Computed values

At the EAM (force field) level, PtCo4Fe5 (P4/mmm) (+1.2% uniaxial strain parallel to [001]) (remark: doubtful: it relaxed to a cell whose proportions differ from the given one's by over 8%) shows an E_strained − E_unstrained of 0.449 meV/atom and a σ (uniaxial, tension positive) of 1.036 GPa.

According to MACE-MPA-0 (machine-learned potential), Al2InNi4Y (R-3m) has a softest optical mode frequency at q = 0 (negative if unstable) of 79.06 cm-1.

At the TM level, CdO (cadmium monoxide) (P6_3mc) (remark: doubtful: it includes the strain energy of another functional's geometry) shows a formation energy from the elements of -1.01 eV atom⁻¹. Measurements on CdO (fcc, Fm-3m) find a formation enthalpy of -258.2 kJ/mol, or -1.338 eV/atom (298 K).

At the r²SCAN+SOC level, CaIrO3 (P6322) (+1.5% biaxial strain in the (0001) plane, other dimensions held) shows a N(E) within ~0.2 eV of EF of 0.350 states/eV per atom, an E_strained − E_unstrained of 4.176 meV/atom and a half-trace of the in-plane stress tensor (compression negative) of 3.164 GPa.

At the r²SCAN level, orthorhombic barium indium oxide (-1% uniaxial strain parallel to [010]) shows a volume per atom of 17.0 Å^3/atom. As measured, unstrained Ba2In2O5 (Ima2) has a volume of 16.97 Å³/atom (diffraction).

According to TM, Co3GeO4 (I-42m) has a magnetic moment of 0.91 μB per atom.

At the PET-MAD-S 1.6 (machine-learned potential) level, PbCu4SiS4Se2 (Cm) shows a softest optical mode frequency at q = 0 (negative if unstable) of 43.36 cm-1.

According to PBEsol, HfCoF6 (R-3) has a magnetic moment of 0.38 μB per atom.

At the HSE06 level, TaAl2C2 (C2/c) (remark: doubtful: it includes the strain energy of another functional's geometry) shows a formation energy from the elements of 0.00 eV atom⁻¹.

At the PBEsol level, Au2CeSi2 (I4/mmm) shows a magnetic moment of 0.12 μB per atom.

At the r²SCAN level, Zn5Cu4 (I4/mmm) (under biaxial strain of +2% in the (001) plane, other dimensions fixed) shows a N(E) within ~0.2 eV of EF of 0.216 states/eV per atom and a half-trace of the in-plane stress tensor (compression negative) of 4.697 GPa.

At the HSE06 level, CdZnSe2 (Pna21) (on the lattice of CdZnS2) shows a calculated band-gap energy of 2.41 eV. Experimentally, unstrained CdZnSe2 (alloy, F-43m) has a band gap of 2.1 eV (experimental value quoted from Adachi's 2009 compilation).